First-principles data

Calculations on In<sub>2</sub>AlN<sub>3</sub> (100) (Cmc2<sub>1</sub>, no. 36) (10.2 Å film) with PET-OMat-S (machine-learned potential) yield a surface energy per unit area of 1.45 J m⁻².
Calculations on Cl substituting for O in MgO (Fm-3m) (1 in 27) with PBE (remark: doubtful) yield a substitutional energy of 7.01 eV.
Calculations on orthorhombic V<sub>2</sub>O<sub>5</sub> (010) (Pmmn, no. 59) (17.5 Å film) with PBEsol yield a surface energy per unit area of 0.70 J m⁻².
Calculations on InAlPSb (Pmm2, no. 25) with r²SCAN yield a calculated largest energy gap near the Fermi level of 0.612 eV and a calculated energy of the lowest unoccupied state relative to the highest occupied state of 0.612 eV.
Calculations on zinc-blende SiGe (F-43m) with PBE0 yield a calculated band gap of 1.84 eV. When Si0.5Ge0.5 (alloy, amorphous) is measured, the optical gap is 1.45 eV (film, hydrogenated a-Si,Ge:H, about 50 at.% Ge, glow discharge, Tauc plot).
Calculations on MnWCoNi (Fmmm, no. 69) with LDA yield a volume of 11.3 Å³ per atom.
Calculations on ZrGe<sub>2</sub>SiO<sub>8</sub> (010) (Cmmm, no. 65) (9.6 Å film) with PBE yield a VBM depth below vacuum of 6.81 eV.
With PBEsol, we obtain for HfZrSiGeO8 (I-4m2) (remark: doubtful: it includes the strain energy of another functional's geometry) an enthalpy of formation of -2.93 eV per atom.
With PET-OMat-S (machine-learned potential), we obtain for an aluminum substitutional on germanium (site 1 of 3) in SnGe<sub>3</sub>Si<sub>2</sub>N<sub>8</sub> (Pm, no. 6) (1 in 6) a substitutional energy of -1.62 eV.
With LAK, we obtain for a bromine substitutional on sulfur (next to 3 Mo) in ZrMoS<sub>4</sub> (P-6m2, no. 187) (1 in 16) (remark: doubtful) a mean density of states in a window of roughly ±0.4 eV centred on E<sub>F</sub> of 0.233 states/eV per atom.
Calculations on IrPtGe<sub>2</sub> (100) (Pmn2<sub>1</sub>, no. 31) (3.7 Å film) with rev-vdW-DF2 (remark: doubtful: it includes the strain energy of another functional's geometry) yield a surface energy per unit area of 1.20 J m⁻².
Calculations on Au substituting for Ni (site 7 of 8) in Ni8GeSi3 (Pm) (6.25% Au) with PBEsol yield a mean density of states in a window of roughly ±0.4 eV centred on E<sub>F</sub> of 0.444 states/eV per atom.
Calculations on a selenium substitutional on sulfur (next to 2 Sc and 2 Zr) in Sc<sub>2</sub>ZrAs<sub>2</sub>S<sub>2</sub> (Pmmm, no. 47) (1 in 8) with LDA (remark: doubtful: it includes the strain energy of another functional's geometry) yield a substitutional energy of 0.55 eV.
With HSE06, we obtain for the (11-20) surface of Cs2TiCl3Br3 (R3m) (3.7 Å film) a calculated band gap of 3.25 eV.
With PBEsol, we obtain for ordered Ba<sub>0.2</sub>Sr<sub>0.8</sub>O (010) (Immm, no. 71) (5.2 Å film) a VBM depth below vacuum of 3.39 eV.
Calculations on zircon (ZrSiO<sub>4</sub>) with WC yield a calculated band gap of 4.61 eV. Experiment gives ZrSiO4 (I41/amd) a band gap of 7.1 eV (estimate from synchrotron-excited luminescence spectra).